Calculated properties

Calculations on ZrTiSi$_{4}$ (Amm2, No. 38) (+0.5% strain applied along the [010] axis) with DFT-PBEsol yield a volume of 15.3 Å3/atom.

Calculations on Li2CdSiO4 (C2/m) with HSE06@PBE yield a calculated minimum direct energy gap of 4.377 eV.

With MACE-MPA-0 (machine-learned potential), we obtain for MgLu$_{2}$Ta (Fm$\bar{3}$m, No. 225) a formation energy from the elements of 0.31 eV/atom.

Calculations on Hf4Fe7Ge6 (Im-3m) with DFT-PBE yield a volume of 14.4 Å3/atom.

As measured, unstrained AlTaO4 (C2/m) has a volume of 11.73 Å³/atom (diffraction). With PET-MAD-S 1.6+D3(BJ) (machine-learned potential), we obtain for AlTaO$_{4}$ (C2/m, No. 12) (-1.5% biaxial strain parallel to (001)) a volume of 11.4 Å3/atom.

With DFT-PBE, we obtain for YAlO$_{3}$ (R$\bar{3}$c, No. 167) (+1% biaxial strain parallel to (0001)) a calculated bandgap energy of 5.00 eV.

With DFT-PBEsol, we obtain for WZrS$_{4}$ (I$\bar{4}$, No. 82) a volume of 22.6 Å3/atom.

Calculations on Ga$_{5}$AlAs$_{6}$ (P$\bar{4}$m2, No. 115) (pressure: 6 GPa) with AM05 yield a hole effective mass (harmonic mean over directions) of 0.146 m_e.

With DFT-PBE, we obtain for BaMnO3 (P63cm) (+1% uniaxial strain along [0001], other dimensions held) a net spin moment of 0.60 μ_B/atom.

With BLYP, we obtain for NiBi$_{2}$SnO$_{6}$ (Cm, No. 8) (remark: not the ground state) a density of states within about 0.2 eV of the Fermi energy of 0.040 states/eV per atom, a spin polarisation in the vicinity of the Fermi level of -1.76 % and a maximum atom-resolved spin moment of 1.561 μB.

Experimentally, FeSi (phase not stated) has a saturation moment per atom of 0.1 μB (5 K, disordered alloy, per Fe atom, magnetisation measurements). With DFT-PBE, we obtain for FeSi (P6$_{3}$/mmc, No. 194) a net spin moment of 0.76 μ_B/atom.

With PET-OMAD-S (machine-learned potential), we obtain for Sn$_{3}$Ge (P$\bar{4}$m2, No. 115) a volume of 31.6 Å3/atom.

With PET-OMat-S+D3(BJ) (machine-learned potential), we obtain for In$_{5}$PAs$_{4}$ (I$\bar{4}$m2, No. 119) (+4.5% biaxial strain parallel to (001)) an elastic strain energy of 23.27 meV per atom and a mean in-plane stress σ$_{∥}$ (positive = tensile) of 2.786 GPa.

With HSE06@PBE, we obtain for HfSi$_{2}$O$_{6}$ (C222, No. 21) a calculated minimum direct energy gap of 7.021 eV.

With PBE+D3(BJ), we obtain for stannite-type CuZn$_{2}$GaS$_{4}$ (-1% strain applied along the [001] axis) a hole effective mass (harmonic mean over directions) of 0.439 m_e.

Calculations on Mo$_{4}$Se$_{7}$Te (Pm, No. 6) with PBE+D3(BJ) (remark: without LO-TO splitting) yield an ω$_{max}$(Γ) of 347 cm^-1.

With GW (G0W0 from PBE), we obtain for Ga$_{2}$AlP$_{3}$ (P3m1, No. 156) (+1.2% strain applied along the [1$\bar{1}$00] axis) a calculated minimum direct energy gap of 2.647 eV.

Calculations on PbZnSSe (Pmm2, No. 25) with DFT-PBE yield an average electron effective mass of 0.32 m_e.

Experiment gives unstrained NiAl (CsCl structure, Pm-3m) a band gap of 0 eV (metallic, no gap). With DFT-PBE, we obtain for B2 NiAl (Pm-3m) (-0.8% biaxial strain in the (110) plane) a calculated bandgap energy of 0.00 eV.

Calculations on ZnSiN$_{2}$ (P3m1, No. 156) ((0001) biaxial strain, ε$_{∥}$ = +3.6%, ε$_{⊥}$ = 0) with GW (G0W0 from PBE) yield a calculated minimum direct energy gap of 1.131 eV.

With PET-OMAD-S (machine-learned potential), we obtain for In$_{10}$GaGe (C2, No. 5) (remark: without LO-TO splitting) an ω$_{max}$(Γ) of 127 cm^-1.

Calculations on Au$_{2}$InGaO$_{4}$ (C2/m, No. 12) (-3% strain along [001], no Poisson relaxation) with rVV10+SOC yield a density of states within about 0.2 eV of the Fermi energy of 0.125 states/eV per atom.

In experiments on SnO2 (rutile, P42/mnm), the electronic permittivity is 4. Calculations on anatase-type SnO$_{2}$ (I4$_{1}$/amd, No. 141) with DFT-PBEsol yield a min. optical phonon freq. at Γ (imag. as negative) of 145.9 cm^-1 and a mean electronic dielectric constant ε$_{∞}$ of 4.183.

Calculations on Sc2InAlO6 (R3) with DFT (LDA) yield an average electron effective mass of 0.46 m_e.